Computed values

Crystal, Space group, Case, measured, Functional, Result
SmLaRh2Pt2, Imm2, -, -, MACE-MPA-0 (machine-learned potential), volume per atom 19.4 Å^3/atom
Ba₂STe, "R3̄m, rhombohedral", -, -, GGA-PBEsol, lowest ω_opt(Γ) (< 0 if imaginary) 72.15 cm^-1
MnSbO₃, "R3m, rhombohedral", -, -, MACE-MPA-0 (machine-learned potential), VRH shear modulus G 33.32 GPa; Young's modulus E in the Hill approximation 87.92 GPa; stiffness matrix element C11 141.3 GPa; stiffness matrix element C12 70.83 GPa; stiffness matrix element C13 35.21 GPa; stiffness matrix element C33 165.1 GPa
CdMgTe₂, "P3m1, trigonal", -, -, GGA-PBE, calculated density 4.600 g/cm^3; mean nearest-neighbour (NN) spacing 2.833 Å; lattice parameter along the a axis 4.643 Å; c 7.577 Å; average distance from the Mg site to its 4 nearest neighbors 2.824 Å
MgHg3Sn2Se8, C2, -, -, GGA-PBE, formation enthalpy -0.40 eV atom⁻¹
LiC, Immm, -0.75% biaxial strain in the (100) plane, unstrained LiC (Immm): volume 11.99 Å³/atom (diffraction), PET-OMAD-S (machine-learned potential), volume per atom 11.2 Å^3/atom
SrCaNbZrO₆, "F4̄3m, cubic", -, -, GGA-PBEsol, volume per atom 13.4 Å^3/atom
LaBiAl₂O₆, "R32, rhombohedral", -1% biaxial strain in the (0001) plane, -, r2SCAN+D3(BJ)-ATM, volume per atom 10.6 Å^3/atom
NaLiAg₂In₄S₈, "C2, monoclinic", +4.5% biaxial strain in the (001) plane, -, HSE06@PBE, calculated VBM–CBM gap 1.94 eV
α-titanium(II) oxide, -, -, "formation enthalpy -542.6 kJ/mol (298 K, Kubaschewski thermochemical tables)", GGA-PBEsol, formation enthalpy -2.68 eV atom⁻¹
Ti₃SnS₈, -, "freestanding sheet, on the lattice of Zr3SnS8", -, HSEsol, conduction band minimum below the vacuum level 6.64 eV
YScSi₂O₇, "C2/m, monoclinic", C2 order with 67% unlike pairs, -, MACE-MPA-0 (machine-learned potential), bulk modulus 140 GPa